Computed values

Task: estimate the r2SCAN+rVV10 result for WSTe [Aem2].
Answer: formation enthalpy -0.2 eV/atom

Task: estimate the DFT-PBEsol result for Cs3YF6 [Fm-3m].
Answer: average electron effective mass 0.47 m_e

Task: estimate the WC result for SrAu2Al2 [P4/nmm].
Answer: V/N 21 A^3/atom

Q: What does vdW-DF2 give for NiCo6Ge [P-6m2] (-1.5% biaxial strain in the (0001) plane)?
A: The calculated band-gap energy is 0.0 eV.

Q: What does DFT-PBEsol give for HfPdSi [Pnma] (remark: doubtful: it includes the strain energy of another functional's geometry)?
A: The formation enthalpy is -1.0 eV/atom.

Q: What does r2SCAN-L give for Ga [Fm-3m]?
A: The DOS within ~0.2 eV of EF is 0.403 states/eV per atom, the Fermi-surface average of vF is 15.32 10⁵ m/s and the E − E(Pa-3) is -8.59 meV per atom.

Task: estimate the PET-MAD-S 1.6 (machine-learned potential) result for SnPb4SeTe4 [I4/mmm].
Answer: GH 20.81 GPa, Hill-averaged Young's modulus 53.19 GPa, stiffness matrix element C11 66.76 GPa, stiffness matrix element C12 45.84 GPa, stiffness matrix element C13 6.68 GPa and stiffness matrix element C33 108.0 GPa

Task: estimate the DFT-HSE06 result for Mn2Fe5Ni [P4mm].
Answer: calculated band-gap energy 0.0 eV

Q: What does DFT-HSE06 give for Cd2SnSe3S [Cm]?
A: The calculated band-gap energy is 2.2 eV.

Q: What does BEEF-vdW give for YNi2P2 [Fddd]?
A: The DOS within ~0.2 eV of EF is 0.380 states/eV per atom.

Task: estimate the DFT-r2SCAN result for Mn5Rh [Amm2] (remark: doubtful: a missing or small moment may come from starting with too little spin, or none).
Answer: formation enthalpy 0.4 eV/atom

Q: What does OFR2 give for Ba2CuBr6 [I4/mmm]?
A: The V/N is 29 A^3/atom.

Q: What does MACE-MPA-0+D3(BJ) (machine-learned potential) give for C22H8NiO6S12 [P21/c] (at 3 GPa) (remark: doubtful: it relaxed to a cell whose proportions differ from the given one's by over 8%)?
A: The V/N is 13 A^3/atom.
Measurements on C22H8NiO6S12 (P21/c) at ambient pressure find a volume of 14.38 Å³/atom (290 K, diffraction).

Q: What does DFT-HSE06 give for Tl2MgFCl3 [Immm]?
A: The formation enthalpy is -1.8 eV/atom.

Task: estimate the mBJ result for Cu2ScAlSe4 [I-42m].
Answer: calculated band-gap energy 1.4 eV

Task: estimate the DFT-r2SCAN result for TaNb5C6 [R32] (-1.5% biaxial strain in the (0001) plane).
Answer: strain perpendicular to the (0001) plane 0.560 %

Q: What does PET-OMAD-S (machine-learned potential) give for AgScInAl [Pmmm]?
A: The formation enthalpy is -0.3 eV/atom.

Task: estimate the DFT-PBEsol result for Cs3BiAs6Se12 [P-3] (remark: doubtful).
Answer: direction-averaged hole mass mh (harmonic mean) 1.214 m_e

Task: estimate the rMS-RPBEl result for TiW2Mo4Al [R3m] (R3m order with 50% unlike pairs) (remark: doubtful: it includes the strain energy of another functional's geometry).
Answer: total energy minus that of the R-3m configuration in which 100% of pairs are unlike 11.28 meV per atom

Task: estimate the PET-OMat-S (machine-learned potential) result for WIr8 [I4/mmm] (remark: without LO-TO splitting).
Answer: highest phonon wavenumber at q = 0 (without LO–TO splitting) 194 cm^-1

Task: estimate the PET-OMat-S (machine-learned potential) result for LaGa2 [P6/mmm] (-2% uniaxial strain along [1-100]).
Answer: V/N 24 A^3/atom
Measurements on unstrained LaGa2 (P6/mmm) find a volume of 23.79 Å³/atom (diffraction).

Task: estimate the DFT-PBEsol result for In2SnCl4 [C2/m] (remark: without LO-TO splitting).
Answer: highest phonon wavenumber at q = 0 (without LO–TO splitting) 197 cm^-1

Task: estimate the DFT-HSE06 result for Hf3NbAl12 [Im-3m] (on the lattice of Ti3NbAl12).
Answer: DOS within ~0.4 eV of EF 0.394 states/eV per atom

Q: What does PBEsol+D3(BJ) give for alpha-B2O3 [P3121] (started as P3121)?
A: The formation enthalpy is -2.5 eV/atom.
In experiments on it, the formation enthalpy is -1272 kJ/mol, or -2.637 eV/atom (hexagonal).

Q: What does SCAN+rVV10 give for TiPtS3Se [Pm] (remark: doubtful)?
A: The average electron effective mass is 0.47 m_e.

Task: estimate the DFT-r2SCAN result for Zr3V2C3N2 [I4/mmm].
Answer: D_calc 6.494 g/cc, ⟨dNN⟩ 2.117 Å, unit cell dimension a 3.164 Å, lattice parameter c 22.45 Å and mean distance between the zirconium site and the 6 closest atoms 2.268 Å

Task: estimate the DFT-PBEsol result for TiMnFePt [Pmmm] (+2.4% uniaxial strain along [001]).
Answer: V/N 13 A^3/atom

Q: What does DFT-HSE06 give for SrZnSSe [R3m]?
A: The average electron effective mass is 0.18 m_e.

Task: estimate the PET-MAD-S 1.6 (machine-learned potential) result for CoNb6 [I4/mmm] (+1.5% uniaxial strain along [001]).
Answer: V/N 17 A^3/atom

Q: What does optB86b-vdW give for Nb3Mo3PbGe [R3]?
A: The formation enthalpy is 0.0 eV/atom.

Q: What does r2SCAN+D3(BJ) give for C4H12Br4FeAs [F-43m]?
A: The V/N is 15 A^3/atom.

Task: estimate the SevenNet-l3i5 (machine-learned potential) result for IrCo6Ti5 [Cmmm].
Answer: GH 34.53 GPa, Hill-averaged Young's modulus 97.40 GPa, ν_VRH 0.410, longitudinal sound speed in the polycrystalline material 5.220 km s⁻¹, S-wave velocity of the polycrystalline material 2.037 km s⁻¹ and Debye temperature derived from elastic moduli 292.0 K